First-principles data

Q: What does hybrid DFT (HSE06) give for an atomically thin sheet of TiMo3S6Se2 (remark: doubtful: the step to a band edge, which was taken from another method's bands, may not hold here)?
A: The electron affinity is 5.74 eV.

Q: What does DFT (PBE) give for triclinic HfNF (#2) (+2% biaxial strain in the (001) plane, other dimensions held)?
A: The calculated band gap is 2.88 eV.

Task: estimate the rev-vdW-DF2 result for tetragonal MgGe2O3 (#99) (on the lattice of MgSn2O3).
Answer: calculated smallest direct gap 1.680 eV

Task: estimate the LAK result for trigonal TaWS3Se (#156) (+0.5% biaxial strain in the (0001) plane).
Answer: density of states within about 0.2 eV of the Fermi level 0.387 states/eV per atom

Q: What does DFT (r2SCAN) give for monoclinic hafnium zirconium nitride HfZr2N3 (#8) (+2.4% uniaxial strain along [001])?
A: The longest distance from N to its first shell of neighbours is 2.365 Å and the mean transverse strain is -0.638 %.

Q: What does DFT (PBEsol) give for SnGe2Si2 (R3m) (at 2 GPa)?
A: The volume is 23.4 Å³ per atom.

Task: estimate the PET-OMat-S (machine-learned potential) result for CuPt-ordered GaAlAs2 (#160) (+3% uniaxial strain along [1-100], other dimensions held).
Answer: lowest optical phonon at the zone centre (negative if imaginary) 66.04 cm⁻¹

Q: What does DFT-LDA give for orthorhombic KGe3P3 (#26) (-1.2% biaxial strain in the (001) plane)?
A: The lattice constant a is 3.570 Å, the lattice constant b is 8.808 Å, the lattice constant c is 10.47 Å, the density is 3.530 g/cm³, the mean distance to the nearest neighbour is 2.446 Å and the shortest distance from Ge to its first shell of neighbours is 2.307 Å.

Q: What does DFT (PBEsol) give for tetragonal Th2N2Se (#139)?
A: The volume is 19.8 Å³ per atom.

Q: What does DFT (r2SCAN) give for an atomically thin sheet of Pt2SSe3 (remark: doubtful)?
A: The ionization energy is 5.91 eV.

Task: estimate the PET-OMat-S (machine-learned potential) result for tetragonal Sn4SeTe3 (#123).
Answer: lowest optical phonon at the zone centre (negative if imaginary) -65.16 cm⁻¹

Q: What does DFT (PBE) give for orthorhombic Cd2SeSO8 (#38) (+1.6% biaxial strain in the (001) plane)?
A: The lattice constant a is 7.474 Å, the lattice constant b is 5.649 Å, the lattice constant c is 8.406 Å, the density is 4.341 g/cm³, the mean distance to the nearest neighbour is 1.695 Å and the shortest distance from Se to its first shell of neighbours is 1.661 Å.

Task: estimate the PET-OMat-S (machine-learned potential) result for rhombohedral barium tin sulfide BaSnS3 (#160).
Answer: volume 26.3 Å³ per atom

Q: What does EAM (force field) give for orthorhombic Fe-Pt-Ni compound Fe3Pt2Ni3 (#47) (+0.5% biaxial strain in the (010) plane)?
A: The volume is 11.7 Å³ per atom.

Q: What does PET-OMat-S (machine-learned potential) give for tetragonal gadolinium cobalt tin germanide GdCo2SnGe (#107)?
A: The shear modulus (Hill average) is 49.41 GPa, the Young's modulus (Hill average) is 126.6 GPa, the elastic constant C11 is 147.8 GPa, the elastic constant C12 is 61.71 GPa, the elastic constant C13 is 75.97 GPa and the elastic constant C33 is 147.1 GPa.

Q: What does hybrid DFT (HSE06) give for orthorhombic CuSeO4 (#63)?
A: The largest spin moment on one atom is 0.801 μB.
Experiment gives CuSeO4 (Pnma) an ordered moment of 0.9 μB (for Cu, give or take 0.1, at 7.2 K, by neutron diffraction, on a powder).

Q: What does DFT (PBE) give for RbOs2O6 beta-pyrochlore?
A: The density of states within about 0.4 eV of the Fermi level is 0.604 states/eV per atom.

Task: estimate the PET-MAD-S 1.6 (machine-learned potential) result for KYF4 (R-3m) (-3.6% uniaxial strain along [11-20]).
Answer: volume 15.6 Å³ per atom
Experimentally, unstrained KYF4 (P32) has a volume of 16.39 Å³/atom (293 K, diffraction).

Q: What does PET-MAD-S 1.6 (machine-learned potential) give for triclinic HfPbGeSiO8 (#2)?
A: The shear modulus (Hill average) is 108.8 GPa, the Young's modulus (Hill average) is 280.4 GPa, the Poisson's ratio (Hill average) is 0.288, the longitudinal speed of sound in a polycrystal is 6.828 km/s, the transverse speed of sound in a polycrystal is 3.724 km/s and the elastic Debye temperature is 558.9 K.

Q: What does DFT (PBE) give for rhombohedral tantalum niobium tungsten phosphide TaNb2WP4 (#160)?
A: The density is 8.506 g/cm³, the mean distance to the nearest neighbour is 2.470 Å, the lattice constant a is 3.617 Å, the lattice constant c is 34.87 Å and the mean distance from the P site to its 6 nearest neighbours is 2.552 Å.

Q: What does DFT (PBEsol) give for cubic strontium titanium tin oxide Sr2TiSnO6 (#225) (-1% biaxial strain in the (001) plane) (remark: doubtful)?
A: The electron effective mass is 2.77 electron masses.

Task: estimate the hybrid DFT (HSE06) result for orthorhombic B2NP (#25).
Answer: calculated band gap 1.05 eV

Q: What does DFT-LDA give for cubic indium telluride In3Te4 (#227) (remark: without LO-TO splitting)?
A: The highest zone-center phonon is 152 cm⁻¹.

Task: estimate the DFT (PBEsol) result for orthorhombic Ga3P2As (#44) (on the lattice of In3P2As).
Answer: mean distance to the nearest neighbour 2.549 Å and mean distance from the Ga site to its 4 nearest neighbours 2.575 Å

Q: What does HSEsol give for wurtzite CdSe?
A: The calculated band gap is 1.60 eV.
When CdSe (P63mc) is measured, the band gap is 1.8 eV (0 K).

Q: What does DFT (PBE) give for monoclinic molybdenum chromium oxide MoCrO6 (#6) (remark: doubtful)?
A: The electron effective mass is 3.31 electron masses.

Q: What does DFT (PBEsol) give for GaAl (R-3m) (-2% biaxial strain in the (0001) plane)?
A: The density of states within about 0.2 eV of the Fermi level is 0.396 states/eV per atom.

Q: What does DFT (PBEsol) give for orthorhombic AsGaS2Te (#44)?
A: The volume is 26.3 Å³ per atom.

Q: What does DFT (r2SCAN) give for Ca2LaVO6 (P21/c)?
A: The magnetic moment is 0.00 μB per atom.

Task: estimate the vdW-DF-cx result for rhombohedral Ga3SbTe6 (#160).
Answer: formation energy -0.18 eV per atom

Task: estimate the EAM (force field) result for cubic Mg-Ag-Au compound Mg4Ag3Au (#229) (-2.25% biaxial strain in the (001) plane).
Answer: volume 19.6 Å³ per atom

Q: What does SCAN give for rhombohedral tin germanide Sn3Ge7 (#160) (remark: doubtful: it includes the strain energy of another functional's geometry)?
A: The formation energy is 0.06 eV per atom.